1. HfVAg (space group P4/nmm): PBEsol mean atomic volume 16.8 Å3/atom
2. tetragonal Mo2B (space group I4/mcm), uniaxial strain ∥ [001]: -0.5%: r2SCAN mean atomic volume 12.2 Å3/atom; vs experimental value: unstrained Mo2B (I4/mcm): volume = 12.15 Å³/atom (diffraction)
3. WPt3Se8 (space group C2/m): r2SCAN+rVV10 mean atomic volume 21.6 Å3/atom
4. Au9InSn2 (space group P-6m2), biaxially strained by +1.5% in the (0001) plane: PBEsol mean atomic volume 20.3 Å3/atom
5. Pt3Ni4Ge4 (space group P3m1), +2.4% uniaxial strain along [0001]: PBEsol mean atomic volume 14.0 Å3/atom
6. Ge3Si2C (space group P3m1): GFN1-xTB (tight binding) mean atomic volume 19.3 Å3/atom
7. L10 TiIr: HSEsol mean atomic volume 14.4 Å3/atom; vs experimental value: volume = 15.21 Å³/atom (diffraction)
8. α-TeO2 (space group P4_12_12), uniaxial strain ∥ [001]: -2%: HSE06 mean atomic volume 14.9 Å3/atom; vs experimental value: unstrained TeO2 (P41212): volume = 14.70 Å³/atom (diffraction)
9. In7GaSb8 (space group P-4m2): LDA mean atomic volume 33.0 Å3/atom
10. Ga8P7As (space group Fmm2): PBEsol mean atomic volume 20.4 Å3/atom
11. Ge2TeS3 (space group C2), uniaxial strain ∥ [010]: -1%: HSE06 mean atomic volume 27.5 Å3/atom
12. BaNiPdP4 (space group I-4m2): HSE06 mean atomic volume 18.5 Å3/atom